{"formula": "Nb2CGa MAX phase", "sg": "P63/mmc", "xc": "DFT-PBEsol", "formation energy from the elements [eV/atom]": -0.62}
{"formula": "orthorhombic Ta2O5", "sg": "#55", "expt.": "Ta2O5 (phase not stated): formation enthalpy -2100 kJ/mol, or -3.1 eV/atom (298 K)", "xc": "DFT (LDA)", "remark": "doubtful: it includes the strain energy of another functional's geometry", "formation energy from the elements [eV/atom]": -3.08}
{"formula": "orthorhombic Ge2SbVO6", "sg": "#38", "xc": "DFT-PBE", "hole conductivity effective mass (directional harmonic mean) [m₀]": 1.244}
{"formula": "L12 YIn3", "xc": "DFT-PBE", "Poisson's ratio (Voigt–Reuss–Hill average)": 0.298, "polycrystalline longitudinal sound velocity [km/s]": 3.500, "aggregate shear-wave velocity VS [km/s]": 1.878, "Debye temperature ΘD from the average sound velocity [K]": 213.0}
{"formula": "InBN2", "sg": "R3", "case": "at 10 GPa", "xc": "r2SCAN+D3(BJ)", "cell parameter a [Å]": 5.053, "lattice constant c [Å]": 18.08, "density [g/cm^3]": 5.745, "⟨dNN⟩ [Å]": 1.614, "shortest N nearest-neighbour distance [Å]": 1.403, "maximum first-shell bond length around nitrogen [Å]": 1.531}
{"formula": "monoclinic ordered Mg0.5Zn0.5Se0.25Te0.75", "sg": "#6", "case": "+1% biaxial strain parallel to (001)", "xc": "B3LYP", "calculated energy gap [eV]": 2.11}
{"formula": "CdSb", "sg": "P63mc", "expt.": "CdSb (Pbca): volume 28.46 Å³/atom (diffraction)", "xc": "PET-OMat-S (machine-learned potential)", "volume per atom [Å³ per atom]": 33.7}
{"formula": "Cr3CoS4Br4", "case": "nanosheet, -1.2% uniaxial strain along the shortest lattice vector", "xc": "PBE+U", "total magnetic moment per atom [Bohr magnetons per atom]": 0.92}
{"formula": "monoclinic InGa3Al2N6", "sg": "#8", "xc": "DFT-PBE", "hole conductivity effective mass (directional harmonic mean) [m₀]": 0.586}
{"formula": "L12 Fe3Ga", "case": "AFM stacking of FM (111) layers", "xc": "DFT-PBE", "remark": "doubtful: it includes the strain energy of another functional's geometry", "total energy with respect to the ferromagnetically initialised solution [meV per Fe atom]": 198.9}
{"formula": "tetragonal LaPd2As2", "sg": "#139", "case": "+2% biaxial strain parallel to (001)", "xc": "PET-OMAD-S (machine-learned potential)", "lowest zone-center optical phonon frequency (negative if imaginary) [cm⁻¹]": -34.09}
{"formula": "wurtzite ZnS", "sg": "P63mc", "case": "+3% uniaxial strain along [1-100]", "expt.": "unstrained ZnS (2H, P63mc): band gap 3.91 eV (2 K, gap at Gamma)", "xc": "DFT-PBE", "calculated energy gap [eV]": 1.96}
{"formula": "Ga4Te2SeS", "case": "sheet, +2% uniaxial strain along a shortest lattice vector, other dimensions held", "xc": "DFT (LDA)", "conduction band minimum below the vacuum level [eV]": 4.24}
{"formula": "rhombohedral Nd2Li3Ag", "sg": "#166", "case": "+3% [0001] uniaxial strain", "xc": "DFT-PBEsol", "remark": "doubtful: the cells may be in different spin or electronic states, so their differences needn't come from the stated change", "total magnetic moment per atom [Bohr magnetons per atom]": 1.47}
{"formula": "rhombohedral SnPbSi6", "sg": "#160", "xc": "DFT (LDA)", "formation energy from the elements [eV/atom]": 0.18}
{"formula": "trigonal ordered CdS0.5Se0.5", "sg": "#156", "case": "+1% biaxial strain parallel to (0001)", "xc": "DFT-PBEsol", "volume per atom [Å³ per atom]": 26.8}
{"formula": "tetragonal NaMnAs", "sg": "#129", "expt.": "ordered moment 4.01 μB (powder, for Mn, 14 K, neutron diffraction)", "xc": "DFT-PBEsol", "max. atomic spin moment ms [Bohr magnetons]": 3.322}
{"formula": "hexagonal Ta2CN", "sg": "#187", "case": "-1.2% [0001] uniaxial strain", "xc": "DFT-PBEsol", "DOS near EF (about ±0.2 eV) [states/eV per atom]": 0.511, "average band velocity magnitude at EF [10⁵ m/s]": 3.968}
{"formula": "ZrTi3Si4", "sg": "P21/m", "case": "+1.5% uniaxial strain along [010]", "xc": "DFT-PBEsol", "volume per atom [Å³ per atom]": 15.3}
{"formula": "PbGe2Si7", "sg": "R3m", "xc": "GFN1-xTB (tight binding)", "lowest zone-center optical phonon frequency (negative if imaginary) [cm⁻¹]": 29.00}
{"formula": "rhombohedral PbHgS2", "sg": "#160", "xc": "PET-OMat-S (machine-learned potential)", "lowest zone-center optical phonon frequency (negative if imaginary) [cm⁻¹]": 16.44}
{"formula": "monoclinic NbVMoO8", "sg": "#8", "xc": "DFT-r2SCAN", "shortest V nearest-neighbour distance [Å]": 1.609, "maximum first-shell bond length around vanadium [Å]": 1.719}
{"formula": "LaCuGa2", "sg": "Cmmm", "case": "at 9 GPa", "xc": "rSCAN", "DOS near EF (about ±0.2 eV) [states/eV per atom]": 0.667}
{"formula": "Fe5CuSe6", "sg": "R-3", "case": "+1.5% biaxial strain in the (0001) plane", "xc": "DFT-PBE", "total magnetic moment per atom [Bohr magnetons per atom]": 0.92}